At the r²SCAN level, a (11-20)-oriented VO surface (R-3m, No. 166) (7.9 Å film) (remark: doubtful) shows a total magnetic moment per atom of 0.5 μB per atom.
When La2CoMnO6 (P21/c) is measured, the saturation moment per atom is 0.568 μB (powder, 5 K, vibrating-sample magnetometry at 5 T). At the HSE level, double perovskite La2CoMnO6 (P21/c, No. 14) shows a total magnetic moment per atom of 0.6 μB per atom.
At the SOGGA level, a (111) thin film of Ti6Al2C (about 14 Å thick (on the ordered crystal's own axes)) shows a total magnetic moment per atom of 0.0 μB per atom.
According to HSE12s, a (11-20)-oriented Sr2CoCuP2 surface (P-6m2, No. 187) (5.9 Å film) has a total magnetic moment per atom of 0.3 μB per atom.
At the GGA-PBEsol level, a (001) thin film of FeRh2Al8 (about 11 Å thick (on the ordered crystal's own axes), with Si for the outermost Al) shows a total magnetic moment per atom of 0.2 μB per atom.
At the r²SCAN level, USi (Pnma) shows a total magnetic moment per atom of 1.0 μB per atom.
According to r²SCAN, LaMn6Sn4Ge2 (P6/mmm, No. 191) has a total magnetic moment per atom of 1.7 μB per atom.
According to r²SCAN, a (1 0 1)-oriented CsCo2P2 surface (I4/mmm, No. 139) (14.1 Å film) has a total magnetic moment per atom of 0.1 μB per atom.
At the DFT-LDA level, MnFePt2Ni7 (Cm) shows a total magnetic moment per atom of 1.0 μB per atom.
According to r²SCAN, a (10-10)-oriented CsMnBr3 surface (P63/mmc, No. 194) (19.6 Å film) (remark: not the ground state) has a total magnetic moment per atom of 1.0 μB per atom.
According to r²SCAN, a (10-10)-oriented TiMn2O6 surface (P-31m, No. 162) (4.1 Å film) (remark: not the ground state) has a total magnetic moment per atom of 0.7 μB per atom.
At the r²SCAN level, NbFeNi2 (I4/mmm) shows a total magnetic moment per atom of 0.5 μB per atom.
According to r²SCAN+D3(BJ), a 2D sheet of VSe2 (P63/mmc, No. 194) (4 layers) has a total magnetic moment per atom of 0.3 μB per atom.
According to DFT-LDA, V2Fe3Si (P63/mmc, No. 194) has a total magnetic moment per atom of 0.7 μB per atom.
According to PBEsol+SOC, a (0 0 1)-oriented MgEr2 surface (I4/mmm, No. 139) (6.6 Å film) has a total magnetic moment per atom of 1.4 μB per atom.
According to PBEsol+SOC, VH4O2I2 (C2/m, No. 12) has a total magnetic moment per atom of 0.3 μB per atom.